According to DFT (r2SCAN), Sr<sub>3</sub>Ca<sub>3</sub>GeO<sub>8</sub> (space group C2/m, No. 12) has a calculated electronic band gap of 2.42 eV.
According to DFT (r2SCAN), ordered In<sub>0.25</sub>Al<sub>0.75</sub>Sb (space group R3m, No. 160) (remark: doubtful) has a lattice thermal conductivity κ<sub>L</sub> along c at 300 K of 11.73 W/(m K).
At the DFT (PBEsol) level, Ta2W3Ti4 (space group P-3m1) (remark: doubtful) shows a density of states within about 0.2 eV of the Fermi energy of 1.646 states/eV per atom.
According to rMS-RPBEl, Mg<sub>2</sub>Y<sub>3</sub>Lu (space group P4/mmm, No. 123) has a ΔE<sub>f</sub> of -0.05 eV per atom.
According to MACE-MPA-0 (machine-learned potential), GaAl4P3As2 (space group R3m) has a G<sub>H</sub> of 40.64 GPa, an E<sub>VRH</sub> of 105.5 GPa, a stiffness matrix element C11 of 151.5 GPa, a stiffness matrix element C12 of 60.93 GPa, a stiffness matrix element C13 of 49.36 GPa and a stiffness matrix element C33 of 159.4 GPa.
According to PET-OMat-S (machine-learned potential), CaNi4O8 (space group R-3m) (-1.5% uniaxial strain along [0001], other dimensions held) has a lowest optical phonon frequency at Γ (imaginary shown as negative) of 129.5 cm-1.
According to DFT (r2SCAN), Mg<sub>2</sub>PtSn (space group P4/mmm, No. 123) has a ρλ along the c-axis of 12.19 10⁻¹⁶ Ω m².
At the DFT (PBEsol) level, B1 strontium oxide (ε<sub>biax</sub> = +2.4% in the (110) plane) shows a static ε<sub>r</sub> of 23.0. When unstrained SrO (Fm-3m) is measured, the static permittivity is 13.3 (273 K, dielectric measurement at 2 MHz).